1. C11H11ClN4O2 [Cc]: r2SCAN+rVV10 average net Bader charge per C atom 0.58 e, average net Bader charge per H atom 0.16 e, average net Bader charge per O atom -1.25 e, average net Bader charge per N atom -1.32 e, average net Bader charge per Cl atom -0.27 e
2. Co5PtSe12 [C2/m]: r2SCAN+rVV10 shortest Co–Se distance 2.35 Å, shortest Pt–Se distance 2.49 Å
3. CeFe2TiO6 [P2_1/c]: r2SCAN+U number of electrons in occupied 5d states per Ce atom 1.4, cerium 5d band centre (filled states only, valence band top at zero) -4.49 eV, number of electrons in occupied 4f states per Ce atom 0.9, cerium 4f band centre (filled states only, valence band top at zero) -2.43 eV, number of electrons in occupied 3d states per Fe atom 6.1, iron 3d band centre (filled states only, valence band top at zero) -3.54 eV
4. VP4O12 [P2_1]: r2SCAN+U pressure derivative of the band gap -9.4 meV/GPa, calculated slope of Eg versus the natural logarithm of volume 0.23 eV, calculated change in the smallest direct energy gap per unit volumetric strain 0.58 eV, logarithmic volume derivative of the magnetic moment 0.21, modulus of hydrostatic compression 24.0 GPa
5. Hf3TiZn12 [P4/mmm]: r2SCAN Hf-5d N(EF) per eV per Hf atom 1.52, Ti-3d N(EF) per eV per Ti atom 1.66, Zn-3d N(EF) per eV per Zn atom 0.016
6. La2AuZn [Pmma]: r2SCAN number of electrons in occupied 3d states per Zn atom 9.9, EF-referenced center of mass of the occupied Zn 3d partial DOS -7.17 eV
7. shandite-type Pd3Pb2Se2: r2SCAN average net Bader charge per Pd atom -0.16 e, average net Bader charge per Pb atom 0.73 e, average net Bader charge per Se atom -0.50 e
8. Nb3Be2 [P4/mbm]: r2SCAN number of electrons outside the atoms per formula unit 0.74
9. Y5FeAg2 [Pbam]: r2SCAN ρλ along the worst axis 49.6 ×10⁻¹⁶ Ω m²
10. ScRuPdAl [F-43m]: r2SCAN average net Bader charge per Sc atom 1.56 e, average net Bader charge per Ru atom -1.63 e, average net Bader charge per Pd atom -1.46 e, average net Bader charge per Al atom 1.53 e
11. Li3Sc2USe6 [C2/m]: r2SCAN magnitude of the spin contribution to the uranium magnetic moment in the presence of SOC 2.40 μB
12. La3CoIn3Si2 [P-62m]: r2SCAN number of electrons in occupied 5d states per La atom 2.3, EF-referenced center of mass of the occupied La 5d partial DOS -2.26 eV, number of electrons in occupied 4f states per La atom 0.2, EF-referenced center of mass of the occupied La 4f partial DOS -1.60 eV, number of electrons in occupied 3d states per Co atom 7.8, EF-referenced center of mass of the occupied Co 3d partial DOS -1.77 eV
13. quaternary Heusler MnCoNiSn: r2SCAN number of electrons in occupied 3d states per Mn atom 5.6, EF-referenced center of mass of the occupied Mn 3d partial DOS -3.09 eV, number of electrons in occupied 3d states per Co atom 7.9, EF-referenced center of mass of the occupied Co 3d partial DOS -2.57 eV, number of electrons in occupied 3d states per Ni atom 8.9, EF-referenced center of mass of the occupied Ni 3d partial DOS -2.67 eV
14. CdC2O4·3H2O [P-1]: r2SCAN+rVV10 in-plane effective electron mass m*e,∥ 6.1 m_0, density of states effective mass for electrons 11 m_0, effective DOS Nc (T = 300 K) 9.2e+20 cm^-3, gap to the next-higher conduction band 0.07 eV, hole mass 6.0 m_0, in-plane hole mass 4.7 m_0
15. Fe2NiGa [I4/mmm]: r2SCAN V/N 12 Å³ per atom [measured: Fe2NiGa (Fm-3m): volume 12.07 Å³/atom (diffraction)]
16. La3Ni2PtSn3 [P-62m]: r2SCAN number of electrons in occupied 5d states per La atom 2.3, EF-referenced center of mass of the occupied La 5d partial DOS -2.48 eV, number of electrons in occupied 4f states per La atom 0.2, EF-referenced center of mass of the occupied La 4f partial DOS -1.74 eV, number of electrons in occupied 3d states per Ni atom 8.9, EF-referenced center of mass of the occupied Ni 3d partial DOS -1.83 eV